Computed values

| formula | symmetry | system | method | remark | volume [Å³/atom] | measured |
|---|---|---|---|---|---|---|
| ZrWSi (zirconium tungsten silicide) | Pnma, No. 62 | - | HISS | - | 16.6 | - |
| Al2 In2 P1 Sb3 | R3m, No. 160 | - | DFT-PBEsol | - | 29.4 | - |
| intermetallic Ru2Pt | C2/c, No. 15 | - | PET-OMat-S (machine-learned potential) | - | 14.4 | - |
| S1 Se1 Sr6 Te4 | C2/m, No. 12 | - | hybrid DFT (HSE06) | - | 34.7 | - |
| CaMg3Se4 (calcium magnesium selenide) | Cm, No. 8 | at 1 GPa | HSEsol | - | 25.3 | - |
| NbRhCu | I4mm | - | OFR2 | - | 14.4 | - |
| MgPtH4 (magnesium platinum hydride) | Immm, No. 71 | - | DFT (r2SCAN) | - | 10.0 | - |
| gold (Au) | Fm-3m, No. 225 | +2% uniaxial deformation along [110] | AM05 | - | 17.0 | unstrained Au (Fm-3m): volume = 16.88 Å³/atom (293 K, diffraction) |
| InGa2P3 | P3m1 | +0.8% biaxial strain in the (0001) plane | SG4 | - | 21.9 | - |
| stannite BeCu2SnS4 | - | - | hybrid DFT (HSE06) | - | 18.5 | - |
| ordered Mg0.5Hg0.5S | R3m, No. 160 | - | N12 | - | 23.7 | - |
| Y2IrSi (yttrium iridium silicide) | Amm2, No. 38 | +1% uniaxial deformation along [001] | r²SCAN+SOC | - | 22.1 | - |
| In4AlP4Sb | R3m | - | DFT (r2SCAN) | - | 26.4 | - |
| intermetallic Cu2In2Sn | P-3m1, No. 164 | - | GAM | doubtful: it relaxed to a cell whose proportions differ from the given one's by over 8% | 21.6 | - |
| CsRb5Au2Br4 (cesium rubidium gold bromide) | C2/m, No. 12 | - | DFT-PBEsol | - | 41.3 | - |
| BaNiSe3 (barium nickel selenide) | P63/mmc, No. 194 | - | DFT-PBEsol | - | 22.9 | - |
| ordered Ga0.25Al0.75N | C2/m, No. 12 | at 12 GPa | DFT-PBEsol | - | 8.2 | - |
| Mn2FeSi3 (manganese iron silicide) | Cmmm, No. 65 | - | hybrid DFT (HSE06) | - | 13.9 | - |
| scandium niobate (ScNbO4) | C2/c, No. 15 | - | DFT-PBEsol | - | 10.8 | - |
| intermetallic Mg8Cu2AlZn | P422, No. 89 | +1% uniaxial deformation along [001] | MS-PBEl | - | 19.5 | - |
| SrAgSi (strontium silver silicide) | P63/mmc, No. 194 | - | r²SCAN-L | - | 25.3 | - |
| Au1 Cu1 Ge1 Se4 Zn1 | I-4, No. 82 | - | DFT (r2SCAN) | - | 23.1 | - |
| Cd1 Cl2 Fr1 I1 | P4/mmm, No. 123 | - | LDA+SOC | - | 31.2 | - |
| intermetallic LiPd2Au9 | P-3m1, No. 164 | - | OFR2 | - | 16.3 | - |
| MgFePt2 | P4/mmm | +0.5% biaxial strain in the (001) plane | hybrid DFT (HSE06) | - | 15.0 | - |
| SrSc2SnO6 (strontium scandium tin oxide) | R3, No. 146 | at 4 GPa | DFT (r2SCAN) | - | 12.6 | - |
| Ge2SnTe2S2 | Cm | - | MS1 | - | 26.1 | - |
| Mo1 S2 Se2 W1 | P1, No. 1 | - | r²SCAN+D3(BJ) | - | 19.2 | - |
| CuInGe2O6 | R3 | - | r²SCAN+rVV10 | - | 10.0 | - |
| MgCdHf2O6 (magnesium cadmium hafnium oxide) | Amm2, No. 38 | - | DFT (r2SCAN) | - | 11.7 | - |
| SiO2 | C2221 | - | non-SCC DFTB (tight binding) | - | 13.9 | volume = 15.08 Å³/atom (diffraction) |
| Pt2 S7 Te1 Ti2 | Cm, No. 8 | - | r²SCAN+D3(BJ) | - | 19.9 | - |